Computed values

When Y₂ScGaN₄ in No. 166 is calculated with LDA, the hole conductivity effective mass (directional harmonic mean) is 0.569 m₀, the G_Hill is 92.39 GPa, the polycrystalline Young's modulus (Hill) is 240.2 GPa, the C11 is 351.6 GPa and the C12 is 143.1 GPa.
When GeSiO₃ in No. 38 is calculated with PBE (remark: doubtful), the hole conductivity effective mass (directional harmonic mean) is 1.377 m₀.
When Cd₃BeS₂Se₂ in No. 156 is calculated with SCAN, the hole conductivity effective mass (directional harmonic mean) is 0.451 m₀.
We ran PBEsol on thallium lead iodide in No. 221 (external pressure of 2 GPa) and found that its hole conductivity effective mass (directional harmonic mean) is 0.087 m₀.
We ran PBE on LaLuTa₂O₈ in No. 5 (+2% biaxial strain parallel to (001), zero out-of-plane strain) (remark: doubtful) and found that its hole conductivity effective mass (directional harmonic mean) is 1.918 m₀ and its energy relative to the unstrained structure is 8.237 meV/atom.
We ran PBEsol on cadmium metagermanate in No. 167 (under biaxial strain of +2% in the (0001) plane) and found that its hole conductivity effective mass (directional harmonic mean) is 2.059 m₀, its energy relative to the unstrained structure is 10.54 meV/atom and its mean in-plane stress σ_∥ (positive = tensile) is 8.180 GPa.
We ran PBEsol on cristobalite-like GeSe2 in I-42d (-2.4% uniaxial strain along [100], other dimensions held) and found that its hole conductivity effective mass (directional harmonic mean) is 0.362 m₀, its energy relative to the unstrained structure is 1.935 meV/atom and its stress along the uniaxial loading direction (positive for tension) is -0.914 GPa.
Experimentally, unstrained GeS (orthorhombic layered, Pnma) has a hole mass of 1.59 m_e (along b, 77 K, ARPES). We ran PBEsol on orthorhombic GeS in Pnma (+3% biaxial strain in the (100) plane) (remark: doubtful) and found that its hole conductivity effective mass (directional harmonic mean) is 0.525 m₀.
When YScGaN₃ in No. 44 is calculated with PBEsol, the hole conductivity effective mass (directional harmonic mean) is 0.435 m₀.
When Tl₂SnPbI₆ in No. 83 is calculated with PBEsol, the hole conductivity effective mass (directional harmonic mean) is 0.172 m₀.
We ran PBEsol on a nanosheet of InGaSe₂ and found that its hole conductivity effective mass (directional harmonic mean) is 3.518 m₀.
When AgAuO in No. 67 (+2.4% strain along [100], no Poisson relaxation) is calculated with PBEsol, the hole conductivity effective mass (directional harmonic mean) is 0.293 m₀, the energy relative to the unstrained structure is 2.752 meV/atom and the stress along the uniaxial loading direction (positive for tension) is 2.140 GPa.
When CdSbSe₃ in No. 12 is calculated with revPBE+D3(BJ), the hole conductivity effective mass (directional harmonic mean) is 0.304 m₀.
When NaYOS in No. 25 is calculated with WC (remark: doubtful), the hole conductivity effective mass (directional harmonic mean) is 1.076 m₀.
When InB₂N₃ in No. 193 is calculated with rev-vdW-DF2, the hole conductivity effective mass (directional harmonic mean) is 1.071 m₀.
We ran PBEsol on beryllium phosphide in No. 206 and found that its hole conductivity effective mass (directional harmonic mean) is 0.252 m₀.